cotunnite-type CaH2 (Pnma) / PBEsol / formation energy: -0.6 eV/atom [lab value: formation enthalpy -181 kJ/mol]
double perovskite Ba₂CoWO₆ / RPBE / formation energy: -2.1 eV/atom
double perovskite Sr₂AlNbO₆ / LDA / formation energy: -3.4 eV/atom
tetradymite-type Sb₂Te₂Se / r2SCAN+D4 / formation energy: -0.2 eV/atom
Fe7C3 (Pnma) / vdW-DF-cx / formation energy: 0.0 eV/atom
Cs₂CO₃ (P2₁/c, monoclinic) / MS2 / formation energy: -1.8 eV/atom [lab value: formation enthalpy -1127 kJ/mol]
LaNi₁₂B₆ (Cmc2₁, orthorhombic) / rev-vdW-DF2 / formation energy: -0.4 eV/atom
CeB₆ (Pm-3m, cubic) / rev-vdW-DF2 / formation energy: -0.5 eV/atom [lab value: formation enthalpy -351.6 kJ/mol (298 K)]
KF (Fm-3m, cubic) / r2SCAN+D4 / formation energy: -2.9 eV/atom [lab value: formation enthalpy -134.46 kcal/mol (rock-salt)]
hexagonal LaBr3 (P63/m) / BEEF-vdW, with its ensemble's spread / formation energy: -2.0 eV/atom [lab value: formation enthalpy -2.3503 eV/atom (298 K)]
YCd₄O(BO₃)₃ (Cm, monoclinic) / PBE+D3 / formation energy: -2.1 eV/atom
covellite CuS (P6₃/mmc, hexagonal) / vdW-DF3-opt2 / formation energy: -0.2 eV/atom [lab value: formation enthalpy -53 kJ/mol (hexagonal)]